Q: What does GGA-PBEsol give for rhombohedral ordered Cd0.2Zn0.8S in R3m, #160?
A: The lowest zone-center optical phonon frequency (negative if imaginary) is 37.90 1/cm.

Q: What does GGA-PBEsol give for monoclinic ScInGa2Al4O12 in Pm, #6 (remark: doubtful)?
A: The harmonic average of the effective mass of holes over crystal directions is 2.946 m_0.

Task: estimate the GGA-PBE result for a (100) slab of tetragonal WGe2 (tungsten germanide) in I4/mmm, #139 (8.3 Å film).
Answer: density of electronic states g(E) within roughly 0.2 eV on either side of the Fermi level 0.512 states/eV per atom

Q: What does GGA-PBE give for the point defect S_N in tetragonal NbN (niobium nitride) in I4_1md, #109 (1 in 18)?
A: The a is 2.934 angstrom, the c lattice constant is 10.40 angstrom, the avg. dopant–NN distance (6 neighbors) is 2.361 angstrom and the ΔV_atom/V_atom is 2.381 %.

Task: estimate the GGA-PBEsol result for the point defect In_Zn in rhombohedral ordered Mg0.5Zn0.5Te in R3m, #160 (1 in 7) (remark: doubtful: the moment doesn't fit the electron count, so bands are partly filled on this k-mesh).
Answer: cell spin magnetic moment 0.774 μB and maximum local spin moment 0.161 μB

Task: estimate the GGA-PBE result for the point defect Cd_In in rhombohedral ordered In0.5Ga0.5Te in R-3m, #166 (1 in 13) (remark: doubtful: it includes the strain energy of another functional's geometry).
Answer: ΔE_sub 0.0 eV

Q: What does SCAN give for monoclinic HfSnC2 (hafnium tin carbide) in Cm, #8 (remark: doubtful: it includes the strain energy of another functional's geometry)?
A: The alloy formation enthalpy from the P63mc parent compounds SnC and HfC is 210.7 meV/atom.

Task: estimate the r²SCAN result for a (001) surface slab of YAs (yttrium arsenide) (about 12 Å thick, with Lu for the outermost Y).
Answer: electron work function 4.2 eV

Q: What does GGA-PBE give for cubic NbC (niobium carbide) in F-43m, #216?
A: The density of electronic states g(E) within roughly 0.4 eV on either side of the Fermi level is 0.499 states/eV per atom.

Task: estimate the GGA-PBE result for the point defect Te_Zn (q = 0) (site 4 of 6) in trigonal Zn6S4SeTe in P3m1, #156 (36-atom cell).
Answer: calculated max. energy gap near EF 0.549 eV and calculated E_gap (HOMO-LUMO) 0.549 eV

Task: estimate the GGA-PBE result for a sheet of HfSSe in P3m1 (2 layers).
Answer: E_vac − E_VBM 5.7 eV

Task: estimate the GGA-PBE result for the point defect Nb_Mo in tetragonal Ta-Mo-Co compound TaMoCo6 in P4/mmm, #123 (1 in 4).
Answer: a 3.614 angstrom, c lattice constant 7.229 angstrom, avg. dopant–NN distance (12 neighbors) 2.562 angstrom and ΔV_atom/V_atom 0.334 %

Task: estimate the LDA result for the point defect Cl_Se (next to 3 Mo) in hexagonal ordered W0.5Mo0.5Se2 in P-6m2, #187 (under -1.6% of biaxial strain in the (0001) plane, 1 in 16) (remark: doubtful).
Answer: cell spin magnetic moment 0.001 μB and maximum local spin moment 0.000 μB

Q: What does MACE-MPA-0 (machine-learned potential) give for a neutral O vacancy (next to 2 Zr) in Ba2ZrTiO6 in P4mm (30-atom cell, from the pure elements)?
A: The E_form is 6.0 eV.

Task: estimate the revPBE result for a (111) surface slab of NiSi2 (nickel silicide) (about 12 Å thick).
Answer: density of electronic states g(E) within roughly 0.2 eV on either side of the Fermi level 0.302 states/eV per atom

Measurements on ZnGeAs2 (I-42d) find a volume of 22.40 Å³/atom (diffraction).
Task: estimate the GGA-PBE result for chalcopyrite ZnGeAs2.
Answer: volume per atom 23 A^3/atom

Task: estimate the SevenNet-l3i5 (machine-learned potential) result for Mg2ZnCd3O6 in Cm.
Answer: heat of formation -1.6 eV per atom

Q: What does GGA-PBE give for the point defect P_As in rhombohedral Li2NbAsO6 in R3, #146 (1 in 4)?
A: The a is 5.062 angstrom, the c lattice constant is 14.18 angstrom, the avg. dopant–NN distance (6 neighbors) is 1.747 angstrom and the ΔV_atom/V_atom is -1.806 %.

Task: estimate the PBE+D3(BJ) result for a sheet of NiBr2 in R-3m (1 layer).
Answer: heat of formation -0.5 eV per atom

Q: What does LDA give for orthorhombic ordered Cd0.2Hg0.8S (100) in Imm2, #44 (8.3 Å film) (remark: doubtful: it includes the strain energy of another functional's geometry)?
A: The surface formation energy is 0.4 J/m².

Task: estimate the RPBE result for trigonal Mg2CdZnS4 (magnesium cadmium zinc sulfide) in P3m1, #156.
Answer: conduction-band effective mass 0.21 m_0

Task: estimate the GGA-PBEsol result for Li2InGa2As in P3m1.
Answer: a 4.391 angstrom and c lattice constant 6.870 angstrom

Task: estimate the GGA-PBE result for the point defect S_N (q = 0) in rhombohedral In2NS in R-3m, #166 (28-atom cell, from the pure elements).
Answer: E_form -1.0 eV

Experiment gives SiO2 (quartz, P3121) a mean surface energy of 0.78 J/m² (powder).
Q: What does LDA give for the (0001) surface of α-quartz SiO2 in P3221 (9.2 Å film) (remark: doubtful: it includes the strain energy of another functional's geometry)?
A: The surface formation energy is 2.5 J/m².

In the lab, ZnTe (zincblende, F-43m) shows a band gap of 2.28 eV (300 K).
Task: estimate the r²SCAN result for ZnTe in P63mc.
Answer: calculated max. energy gap near EF 1.972 eV and calculated E_gap (HOMO-LUMO) 1.972 eV

Q: What does PBE+D3(BJ) give for a neutral Se vacancy (next to 3 Hf) in Hf3SnSe8 in P-3m1 (36-atom cell)?
A: The avg. 1NN radial relaxation around the defect (+ outward, − inward) is 0.391 angstrom and the largest displacement magnitude among host-lattice atoms is 0.393 angstrom.

Task: estimate the GGA-PBEsol result for the (11-20) surface of TaWC in P3m1 (9.2 Å film).
Answer: electron work function 4.1 eV

Task: estimate the GGA-PBEsol result for hexagonal TaSi2.
Answer: density of electronic states g(E) within roughly 0.2 eV on either side of the Fermi level 0.341 states/eV per atom

Q: What does GGA-PBE give for the (001) surface of rock-salt ScSb in Fm-3m (5.9 Å film)?
A: The mean nearest-neighbor separation is 2.915 angstrom, the vertical distance between the film's topmost and bottommost nuclei is 3.319 angstrom and the minimum interatomic distance is 2.915 angstrom.

Q: What does GGA-PBEsol give for the (100) surface of GaAl2P2N in Imm2 (3.6 Å film)?
A: The conduction band minimum below the vacuum level is 4.2 eV.

Q: What does PET-OMAD-S (machine-learned potential) give for a (101) slab of tetragonal InTe (indium telluride) in I4/mcm, #140 (8.1 Å film)?
A: The surface formation energy is 0.4 J/m².

Q: What does r2SCAN+SOC give for trigonal B6N3SbP2 in P31m, #157?
A: The density of electronic states g(E) within roughly 0.4 eV on either side of the Fermi level is 0.036 states/eV per atom.